hexagonal ZnSe (+2% biaxial strain in the (0001) plane, other dimensions held) was studied in HSE06@PBE, where its calculated VBM–CBM gap equals 2.0 eV. In experiments on unstrained ZnSe (wurtzite, P63mc), the band gap is 2.8 eV.
Within LAK, SrZrO$_{3}$ (No. 63) is found to have a calculated VBM–CBM gap of 4.3 eV.
Within PBE0@PBE, Al$_{3}$As$_{2}$Sb (No. 21) is found to have a calculated VBM–CBM gap of 2.1 eV.
LiCuO2 (P3m1) was studied in PBEsol (remark: doubtful), where its calculated VBM–CBM gap equals 0.0 eV.
Within MS2, Fe$_{2}$CoNi (No. 187) (+2% biaxial strain in the (11-20) plane) is found to have a calculated VBM–CBM gap of 0.0 eV.
hexagonal CdTe was studied in HSE06, where its calculated VBM–CBM gap equals 1.4 eV. In experiments on CdTe (P63mc), the band gap is 1.47 eV (film, UV-Vis absorption).
Within PBE+D3(BJ), Pt$_{3}$S$_{2}$Se$_{4}$ (No. 156) (+1.5% biaxial strain in the (0001) plane, other dimensions held) is found to have a calculated VBM–CBM gap of 0.0 eV.
Within PBE, Sc3Ga2N5 (I4/mmm) (+2.4% biaxial strain in the (001) plane) is found to have a calculated VBM–CBM gap of 0.5 eV.